Simulation summary

crystal & symmetry & system & method & remark & result & measured \\
\hline
In5N2P2As & I-4m2 & (100) surface, 3.9 Å film & PBEsol & - & mean nearest-neighbor separation 2.251 Å; separation of the film's two opposite outermost atomic planes 8.544 Å; shortest interatomic contact 2.057 Å & - \\
MgS2 & R-3m & (11-20)-oriented surface, 21.9 Å thick film & r2SCAN+D4 & doubtful: it includes the strain energy of another functional's geometry & surface energy σ 0.77 J/m2 & - \\
4H-tin diselenide & P6_3mc & sheet, 5-layer & PBE+D3(BJ) & - & mean nearest-neighbor separation 2.726 Å; vertical height h between the lowest and highest atoms 27.31 Å; mean layer spacing 6.030 Å & - \\
Pb4Zr2HfTiO12 & Amm2 & - & MACE-MPA-0 (machine-learned potential) & - & frequency of the highest optical mode at Γ in the computed cell 781.2 cm^-1; formation energy referenced to the Pmm2 phases of Pb2ZrTiO6 and Pb2ZrHfO6 6.854 meV atom⁻¹ & - \\
Zr2HfN3 & P-3m1 & substitutional lead impurity at the zirconium site (Pb_Zr), 1/8 substitution & WC & doubtful: it includes the strain energy of another functional's geometry & energy of substitution 7.00 eV & - \\
Pd2SrAs2 & P4/mmm & substitutional indium impurity at the palladium site (In_Pd), dopant: In, 25% & WC & - & near-Fermi-level density of states (DOS, window half-width ≈ 0.4 eV) 0.378 states/eV per atom & - \\
B2 FeCo & - & (110)-oriented surface, 4.0 Å thick film & PBEsol & - & near-Fermi-level density of states (DOS, window half-width ≈ 0.2 eV) 0.778 states/eV per atom; near-EF spin polarization -53.60 %; largest on-site spin moment 2.784 Bohr magnetons & - \\
TiZrHf2N4 & P-1 & substitutional sulfur impurity at the nitrogen site (S_N) (next to 3 Hf, 1 Ti and 2 Zr), 1/16 substitution & AM05 & doubtful: it includes the strain energy of another functional's geometry & energy of substitution 2.97 eV & - \\
Pt2GeSi & Pmc21 & (010) surface, 12.0 Å film & PBEsol & - & mean nearest-neighbor separation 2.413 Å; separation of the film's two opposite outermost atomic planes 10.61 Å; shortest interatomic contact 2.338 Å & - \\
RuMgN2 & R3m & (11-20)-oriented surface, 4.9 Å thick film & PBE & - & near-Fermi-level density of states (DOS, window half-width ≈ 0.2 eV) 0.788 states/eV per atom & - \\
ZnMgO2 & P4/mmm & - & HSE06 & - & calculated direct gap Eg,dir 4.312 eV & ZnMgO2 (alloy, P63mc): band gap = 4.5 eV (film) \\
ZnBeO2 & P3m1 & - & HSE06@PBE & - & calculated Eg 3.98 eV & - \\